InGaAlSb₃ (P3m1, no. 156) / PBE (remark: doubtful) / single-crystal elastic constant C44: 21.93 GPa / Poisson's ratio (Voigt–Reuss–Hill average): 0.278 / Vickers hardness HV from an empirical formula: 3.369 GPa / polycrystalline P-wave velocity: 3.827 km/s / S-wave velocity of the polycrystalline material: 2.122 km/s / Debye temperature ΘD from the average sound velocity: 221.2 K
Co₂PtNi (R3m, no. 160) / MACE-MPA-0 (machine-learned potential) / single-crystal elastic constant C44: 84.56 GPa / Poisson's ratio (Voigt–Reuss–Hill average): 0.297 / polycrystalline P-wave velocity: 5.249 km/s / S-wave velocity of the polycrystalline material: 2.818 km/s / Debye temperature ΘD from the average sound velocity: 403.4 K
YSc₂InN₄ (I4/mmm, no. 139) / PET-MAD-S 1.6 (machine-learned potential) / single-crystal elastic constant C44: 127.2 GPa / Poisson's ratio (Voigt–Reuss–Hill average): 0.225 / polycrystalline P-wave velocity: 7.731 km/s / S-wave velocity of the polycrystalline material: 4.607 km/s / Debye temperature ΘD from the average sound velocity: 652.9 K
Ba₃CaBr₈ (Pm3̄m, no. 221) / PBE / single-crystal elastic constant C44: 2.90 GPa / Poisson's ratio (Voigt–Reuss–Hill average): 0.383 / polycrystalline P-wave velocity: 2.914 km/s / S-wave velocity of the polycrystalline material: 1.270 km/s / Debye temperature ΘD from the average sound velocity: 128.2 K
YPb₃ (Pm3̄m, no. 221) / PBEsol / single-crystal elastic constant C44: 23.00 GPa / Poisson's ratio (Voigt–Reuss–Hill average): 0.399 / polycrystalline P-wave velocity: 2.621 km/s / S-wave velocity of the polycrystalline material: 1.075 km/s / Debye temperature ΘD from the average sound velocity: 119.6 K
In4PAsSb2 (P3m1) / PBEsol / single-crystal elastic constant C44: 18.57 GPa / Poisson's ratio (Voigt–Reuss–Hill average): 0.307 / Vickers hardness HV from an empirical formula: 3.309 GPa / polycrystalline P-wave velocity: 3.791 km/s / S-wave velocity of the polycrystalline material: 1.999 km/s / Debye temperature ΘD from the average sound velocity: 212.7 K
InBNP (P-6m2) / PBE+D3 (remark: doubtful) / single-crystal elastic constant C44: 3.95 GPa / Poisson's ratio (Voigt–Reuss–Hill average): 0.323
TaAsF (P3m1, no. 156) / rev-vdW-DF2 / single-crystal elastic constant C44: -9.02 GPa
hexagonal La₂O₃ (P3̄m1, no. 164) / SevenNet-l3i5 (machine-learned potential) / single-crystal elastic constant C44: 50.71 GPa / Poisson's ratio (Voigt–Reuss–Hill average): 0.370 / polycrystalline P-wave velocity: 4.863 km/s / S-wave velocity of the polycrystalline material: 2.211 km/s / Debye temperature ΘD from the average sound velocity: 290.8 K; vs lab value: Debye temperature = 433 K
Mn₂Cu₃Ni₃ (P4̄m2, no. 115) / MACE-MPA-0 (machine-learned potential) / single-crystal elastic constant C44: 103.5 GPa / Poisson's ratio (Voigt–Reuss–Hill average): 0.297 / polycrystalline P-wave velocity: 5.480 km/s / S-wave velocity of the polycrystalline material: 2.943 km/s / Debye temperature ΘD from the average sound velocity: 426.6 K
Ga₂PAs (P4̄m2, no. 115), cell parameters taken from In₂PAs / LDA (remark: doubtful) / single-crystal elastic constant C44: 38.40 GPa / Poisson's ratio (Voigt–Reuss–Hill average): 0.051 / polycrystalline P-wave velocity: 4.273 km/s / S-wave velocity of the polycrystalline material: 2.938 km/s / Debye temperature ΘD from the average sound velocity: 321.9 K
MnCu₃ (P4/mmm, no. 123) / PET-OMat-S (machine-learned potential) (remark: not the ground state) / single-crystal elastic constant C44: 82.93 GPa / Poisson's ratio (Voigt–Reuss–Hill average): 0.334 / polycrystalline P-wave velocity: 4.538 km/s / S-wave velocity of the polycrystalline material: 2.267 km/s / Debye temperature ΘD from the average sound velocity: 327.6 K
Ta₂MoN₃ (P6̄m2, no. 187) / SevenNet-l3i5 (machine-learned potential) / single-crystal elastic constant C44: 87.73 GPa / Poisson's ratio (Voigt–Reuss–Hill average): 0.332 / polycrystalline P-wave velocity: 6.217 km/s / S-wave velocity of the polycrystalline material: 3.121 km/s / Debye temperature ΘD from the average sound velocity: 473.2 K
wurtzite AlSb (P6₃mc, no. 186) / PET-MAD-S 1.6 (machine-learned potential) / single-crystal elastic constant C44: 21.38 GPa
Al4AsSb3 (P-4m2) / PET-MAD-S 1.6 (machine-learned potential) / single-crystal elastic constant C44: 41.11 GPa
WMoN₂ (P3̄m1, no. 164) / PET-OMat-S (machine-learned potential) / single-crystal elastic constant C44: 278.8 GPa
RuFe₂Pd (P4/mmm, no. 123) / MACE-MPA-0 (machine-learned potential) (remark: not the ground state) / single-crystal elastic constant C44: 108.2 GPa
MgAl₂HfO₆ (P4/mmm, no. 123) / MACE-MPA-0 (machine-learned potential) / single-crystal elastic constant C44: 116.8 GPa / Poisson's ratio (Voigt–Reuss–Hill average): 0.251 / polycrystalline P-wave velocity: 7.695 km/s / S-wave velocity of the polycrystalline material: 4.435 km/s / Debye temperature ΘD from the average sound velocity: 687.1 K
CaHgOS (P6₃mc, no. 186) / SevenNet-0 (machine-learned potential) / single-crystal elastic constant C44: 27.10 GPa / Poisson's ratio (Voigt–Reuss–Hill average): 0.319 / polycrystalline P-wave velocity: 4.254 km/s / S-wave velocity of the polycrystalline material: 2.192 km/s / Debye temperature ΘD from the average sound velocity: 266.9 K
MgMnO2 (P3m1) / SevenNet-0 (machine-learned potential) / single-crystal elastic constant C44: 27.77 GPa
simple cubic Ge / PBEsol / single-crystal elastic constant C44: 8.71 GPa / Poisson's ratio (Voigt–Reuss–Hill average): 0.361 / polycrystalline P-wave velocity: 4.168 km/s / S-wave velocity of the polycrystalline material: 1.943 km/s / Debye temperature ΘD from the average sound velocity: 244.3 K; vs lab value: Ge (Fd-3m): longitudinal speed of sound = 5.41 km/s, transverse speed of sound = 3.26 km/s; Ge (diamond structure, Fd-3m): Debye temperature = 370 K (approximate value); Ge (diamond, Fd-3m): Poisson's ratio = 0.27 (300 K)
Ge₃S₂Se (P3̄m1, no. 164) / PBEsol / single-crystal elastic constant C44: 73.58 GPa / Poisson's ratio (Voigt–Reuss–Hill average): 0.203 / polycrystalline P-wave velocity: 5.257 km/s / S-wave velocity of the polycrystalline material: 3.209 km/s / Debye temperature ΘD from the average sound velocity: 389.8 K
Ti₃HfCAs₃ (R3m, no. 160) / PET-MAD-S 1.6 (machine-learned potential) / single-crystal elastic constant C44: 106.9 GPa
Ta₂CSi (R3̄m, no. 166) / PET-MAD-S 1.6 (machine-learned potential) / single-crystal elastic constant C44: 87.24 GPa / Poisson's ratio (Voigt–Reuss–Hill average): 0.326 / polycrystalline P-wave velocity: 5.094 km/s / S-wave velocity of the polycrystalline material: 2.590 km/s / Debye temperature ΘD from the average sound velocity: 360.9 K
NbMoN₂ (P3̄m1, no. 164) / PET-OMAD-S (machine-learned potential) / single-crystal elastic constant C44: 255.0 GPa
fcc Au / LDA / single-crystal elastic constant C44: 51.95 GPa / Poisson's ratio (Voigt–Reuss–Hill average): 0.439 / polycrystalline P-wave velocity: 3.396 km/s / S-wave velocity of the polycrystalline material: 1.117 km/s / Debye temperature ΘD from the average sound velocity: 147.8 K; vs lab value: C44 = 42 GPa (fcc, 298 K), Poisson's ratio = 0.42 (hard drawn), longitudinal speed of sound = 3240 m/s (293 K, hard-drawn), transverse speed of sound = 1.2 km/s (polycrystal, 295 K), Debye temperature = 165 K (compiled low-temperature limit)
Cr₃FeSi₄ (R3, no. 146) / MACE-MPA-0 (machine-learned potential) / single-crystal elastic constant C44: 109.0 GPa
Sn₂CdSeTe₂ (P3m1, no. 156) / PBE / single-crystal elastic constant C44: 16.74 GPa / Poisson's ratio (Voigt–Reuss–Hill average): 0.330 / polycrystalline P-wave velocity: 3.176 km/s / S-wave velocity of the polycrystalline material: 1.600 km/s / Debye temperature ΘD from the average sound velocity: 172.4 K
SnO₂ (P4₂/mnm, no. 136), cell parameters taken from PbO₂ / PET-OMAD-S (machine-learned potential) / single-crystal elastic constant C44: 61.50 GPa / Poisson's ratio (Voigt–Reuss–Hill average): 0.182 / polycrystalline P-wave velocity: 4.951 km/s / S-wave velocity of the polycrystalline material: 3.087 km/s / Debye temperature ΘD from the average sound velocity: 417.1 K; vs lab value: unstrained SnO2 (cassiterite, P42/mnm): transverse speed of sound = 3.4 km/s; unstrained SnO2 (rutile, P42/mnm): Poisson's ratio = 0.294 (298 K, Hill average from single-crystal constants, ultrasonic pulse), longitudinal speed of sound = 7.062 km/s (298 K, Hill average from single-crystal constants, ultrasonic pulse), Debye temperature = 554.8 K (298 K, from elastic constants, Hill average of measured single-crystal constants)
AlIn₂GaO₆ (P6̄m2, no. 187) / MACE-MPA-0 (machine-learned potential) / single-crystal elastic constant C44: 99.54 GPa / Poisson's ratio (Voigt–Reuss–Hill average): 0.300 / polycrystalline P-wave velocity: 6.702 km/s / S-wave velocity of the polycrystalline material: 3.582 km/s / Debye temperature ΘD from the average sound velocity: 525.8 K
ZrSe₂ (P3̄m1, no. 164) / PBE+D3(BJ) / single-crystal elastic constant C44: 15.19 GPa / Poisson's ratio (Voigt–Reuss–Hill average): 0.201
ScSb (Fm3̄m, no. 225), cell parameters taken from ScBi / PBE / single-crystal elastic constant C44: 23.59 GPa